First-principles data

Calculations on TiAg [Imma] with r2SCAN yield a density of states within about 0.4 eV of the Fermi level of 0.987 states/eV per atom, a spin polarisation near the Fermi level of 13.04 %, a largest spin moment on one atom of 0.977 μB and an energy relative to the R-3m order of -45.34 meV/atom.
With PBEsol, we obtain for Sc₄CuO₇ [C2/m] a density of states within about 0.4 eV of the Fermi level of 0.068 states/eV per atom.
With HSE06, we obtain for ZrRuSi [Pnma] (-2.4% uniaxial strain along [001]) a density of states within about 0.4 eV of the Fermi level of 0.262 states/eV per atom.
With OFR2, we obtain for La₄BiS₇ [P4̄m2] a density of states within about 0.4 eV of the Fermi level of 0.221 states/eV per atom.
Calculations on ordered ReSe₁.₂₅Te₀.₇₅ [P3m1] with r²SCAN+D3(BJ) yield a density of states within about 0.4 eV of the Fermi level of 0.788 states/eV per atom.
In the lab, unstrained Mn5Ge3 (hexagonal D8_8 Mn5Si3-type, P63/mcm) shows an ordered moment of 2.6 μB (for Mn, magnetometry). Calculations on hexagonal Mn5Ge3 [P63/mcm] (+1.2% biaxial strain in the (0001) plane) with r2SCAN yield a density of states within about 0.4 eV of the Fermi level of 0.415 states/eV per atom, a spin polarisation near the Fermi level of -20.81 % and a largest spin moment on one atom of 3.406 μB.
With PBEsol, we obtain for PdSn₃ [Cmce] (biaxially strained by +1% in the (001) plane, cell otherwise fixed) a density of states within about 0.4 eV of the Fermi level of 0.376 states/eV per atom, an energy relative to the unstrained cell of 1.965 meV/atom and a mean in-plane stress, positive in tension of 1.653 GPa.
Calculations on Ta₄RuCo₇ [P2/m] ((001)-plane biaxial strain: +1.2%) with GAM yield a density of states within about 0.4 eV of the Fermi level of 1.399 states/eV per atom, a spin polarisation near the Fermi level of -22.91 % and a largest spin moment on one atom of 1.353 μB.